Simulation summary

| crystal | symmetry | case | method | result | measured |
|---|---|---|---|---|---|
| tetragonal intermetallic Cu3Ag4 | I4/mmm, No. 139 | - | DFT (r2SCAN) | total magnetic moment per atom 0.00 μB/atom | - |
| hR24-WB3 | - | - | DFT (r2SCAN) | specific surface energy of the easiest face in its most favourable termination 2.89 J/m2; work function of the most stable termination of the lowest-energy surface 6.00 eV | - |
| Sr2CaWO6 | P21/c | - | DFT (r2SCAN) | electronic contribution to the dielectric constant from r2SCAN 3.98 | - |
| Si3TeS2 | P3m1 | - | hybrid DFT (HSE06) | theoretical Eg^dir 0.22 eV; theoretical fundamental gap including spin–orbit effects 0.14 eV | - |
| tetragonal potassium cadmium tin telluride (K2CdSnTe4) | I-42m, No. 121 | - | hybrid DFT (HSE06) | theoretical Eg^dir 1.69 eV; theoretical fundamental gap including spin–orbit effects 1.31 eV | - |
| Nowotny–Juza LiMgAs | - | - | QSGW with the vertex | vertex-corrected QSGW band gap 2.58 eV; Eg^dir (QSGW + vertex) 3.01 eV | - |
| cubic intermetallic MnPd7 | Fm-3m, No. 225 | (111)-oriented surface | DFT (r2SCAN) | surface formation energy 1.54 J/m2 | - |
| triclinic cerium hafnium oxide (CeHf7O16) | P-1, No. 2 | - | DFT (r2SCAN) | total magnetic moment per atom 0.00 μB/atom | - |
| trigonal Cu18Sc17SbO36 | P-3m1, No. 164 | - | r2SCANh | V/N 12.8 A^3/atom | - |
| rhombohedral scandium gallium sulfide (ScGa3S6) | R-3, No. 148 | - | DFT (r2SCAN) | V/N 19.4 A^3/atom | - |
| MoNCl3 | P-1 | - | r2SCAN+D4 | ρ 2.88 g/cm³; energy above the convex hull of competing phases 114 meV/atom | density = 2.93 g/cm³ (X-ray density) |
| monoclinic Ni2Ge3O8 | C2/m, No. 12 | - | DFT (r2SCAN) | V/N 10.2 A^3/atom | - |
| monoclinic palladium hafnium telluride (PdHfTe2) | P21/c, No. 14 | - | r2SCAN+rVV10 | V/N 26.9 A^3/atom | - |
| Zr2Ni2Hg | P4/mbm | - | DFT (r2SCAN) | V/N 16.9 A^3/atom | - |
| hexagonal Mg3BN3 | - | - | DFT (r2SCAN) | V/N 12.3 A^3/atom | volume = 12.46 Å³/atom (diffraction) |
| tetragonal LiCu2SbS4 | I-42m, No. 121 | gap: HSE06, wavelength: 589, thickness: 500 | r2SCAN with independent particles and HSE06's gap, at long wavelengths | zero-frequency IPA refractive index n(0) 2.89; long-wavelength birefringence in the independent-particle approximation 0.232 | - |